1. Zr6CrSb2 in No. 189: PET-OMat-S (machine-learned potential) ΔEf -0.43 eV/atom
2. Ag4AlGa in Pmc21: r2SCAN meta-GGA ΔEf -0.01 eV/atom
3. Na5AuCl4 in No. 12: WC theoretical direct band gap 2.812 eV
4. Mg2PbHg4S7 in R3m: HSE06 hybrid DFT theoretical direct band gap 1.153 eV
5. MgLiCuSiSTe3 in P1: DFT (PBEsol) median energy of optical transitions 4.248 eV
6. CaLu2O4 in No. 227: SevenNet-0 (machine-learned potential) lowest zone-center optical phonon frequency (negative if imaginary) 71.71 cm^-1
7. NbB3 in No. 166: r2SCAN meta-GGA ΔEf -0.52 eV/atom
8. Ru2TiNiAl4 in P4mm: HSE06 hybrid DFT ΔEf -0.73 eV/atom
9. Si3Ge6C in No. 160, -1% uniaxial strain along [0001]: r2SCAN meta-GGA a 3.832 Å, c lattice constant 46.41 Å, mass density 4.492 g/cm^3, average nearest-neighbour interatomic distance 2.265 Å, shortest center-to-vertex distance in the Ge coordination polyhedron 2.286 Å, maximum distance from Ge to its first-shell neighbors 2.438 Å
10. Ti3RuZn2 in P4/mmm, +2% uniaxial strain along [001]: DFT (PBEsol) DOS near EF (about ±0.2 eV) 0.472 states/eV per atom, energy relative to the unstrained structure 1.477 meV per atom, σ (uniaxial, tension positive) 1.705 GPa
11. Be2Zn3SSe4 in No. 119: HSE06 hybrid DFT theoretical Eg 3.10 eV
12. C2H2N2S2 in Pbca: evGW0@r2SCAN theoretical Eg 5.46 eV
13. CoCuAl6 in No. 187: LAK (remark: doubtful) DOS near EF (about ±0.2 eV) 0.346 states/eV per atom
14. Cu2SiTe3 in No. 44: r2SCAN+SOC DOS near EF (about ±0.2 eV) 0.117 states/eV per atom
15. AuRhSe2 in No. 194: DFT-LDA volume 21.0 A^3/atom
16. Ba2CdAs2 in No. 72: HSE06 hybrid DFT volume 32.8 A^3/atom [experimental value: Ba2CdAs2 (Cmc21): volume 32.18 Å³/atom (150 K, diffraction)]
17. Zr5Sb4 in No. 193, -2% biaxial strain in the (11-20) plane: DFT (PBEsol) (remark: doubtful) energy relative to the unstrained structure 11.54 meV per atom
18. C6H4FNO in No. 4: r2SCAN meta-GGA theoretical direct band gap 0.875 eV
19. Ir4Mn in No. 166: MACE-MPA-0 (machine-learned potential) (remark: not the ground state; without LO-TO splitting) highest Γ-point phonon frequency 225 cm^-1
20. Ca2CoNi3 in No. 12: HSE06 hybrid DFT (remark: doubtful: the cell isn't fully relaxed) DOS near EF (about ±0.4 eV) 0.299 states/eV per atom, spin polarisation near the Fermi level -0.78 %, maximum atom-resolved spin moment 2.085 μB
21. arsenic monosulfide in No. 216: rev-vdW-DF2 DOS near EF (about ±0.2 eV) 0.645 states/eV per atom, ⟨vF⟩ 6.769 10⁵ m/s, E − E(C2/c) 602.2 meV per atom
22. Ba4TiRu3O12 in No. 166: r2SCAN+SOC maximum atom-resolved spin moment 1.133 μB, maximum magnitude of the site-projected orbital moment 0.032 μB
23. BaSr2Hg4 in No. 71: HSE06 hybrid DFT volume 33.9 A^3/atom
24. NbRu5CuAl5 in I-4m2: SevenNet-l3i5 (machine-learned potential) bulk elastic modulus 190 GPa